formula & symmetry & case & measured & theory & remark & result \\
\hline
Na$_4$Al$_3$GaP$_4$H$_4$ & No. 8 & - & - & PBEsol+D3 & - & theoretical band gap 1.93 eV \\
Ca$_2$CdAs$_2$ & No. 36 & - & band gap = 1.0 eV (UV/vis absorption) & r²SCAN & - & theoretical band gap 1.35 eV \\
CsYSnCl$_6$ & No. 149 & - & - & HSE06 & doubtful & hole mass (harmonic mean over directions) 6.385 m_e \\
LaRh2Zn3 & P6/mmm & Pt substituting for Rh, 1 in 12 & - & r²SCAN & - & density of states within about 0.4 eV of the Fermi level 0.483 states/eV per atom \\
Sr$_3$ZrFe$_2$O$_9$ & No. 164 & - & - & PBEsol+DMFT & - & largest lasting moment of a d shell in the paramagnet 3.794 μB; largest instantaneous moment of a d shell 3.950 μB \\
Y2I3 & C2/m & neutral I vacancy (site 3 of 3), 30-atom cell, I-rich & - & LDA & doubtful: it includes the strain energy of another functional's geometry & formation energy 3.73 eV \\
TaMo$_7$ & No. 123 & - & - & PBEsol & - & density of states within about 0.4 eV of the Fermi level 0.533 states/eV per atom \\
beta-Ga2O3 & C2/m & Hf substituting for Ga (6-fold site), 1 in 12 & - & HSE06 & - & substitution energy -2.26 eV \\
(010)-oriented ordered Hg$_{0.5}$Zn$_{0.5}$S surface & No. 31 & film thickness 8.0 Å & - & Stillinger-Weber (force field) & - & surface energy 0.70 J/m2 \\
Cu3AsS4 & P-43m & neutral Zn interstitial, 32-atom cell, from the pure elements & - & LDA & doubtful: it includes the strain energy of another functional's geometry & formation energy 0.15 eV \\
Pd$_4$Ag & No. 166 & - & - & HSE03 & - & density of states within about 0.4 eV of the Fermi level 1.095 states/eV per atom \\
PbCuF$_4$ & No. 12 & - & - & PBEsol & - & volume 15.2 Å³/atom \\
Ga$_4$Al$_2$PAs$_5$ & No. 6 & neutral Ga vacancy (V$_{Ga}$) (site 2 of 4), 24-atom simulation cell & - & DD-PBE0 & doubtful & net spin moment of the cell 0.498 μB; largest spin moment on one atom 0.079 μB \\
(100)-oriented Zr$_2$NiCu surface & No. 11 & film thickness 9.9 Å & - & HSEsol+SOC & - & theoretical band gap 0.00 eV \\
211 MAX phase Nb$_2$AlC & - & substitutional W impurity at the Al site (W$_{Al}$), site fraction 1/8 & - & r2SCAN+SOC & doubtful & substitution energy 2.21 eV \\
(100)-oriented BaAgSb surface & No. 109 & film thickness 9.4 Å & - & PBEsol & - & surface energy 0.78 J/m2 \\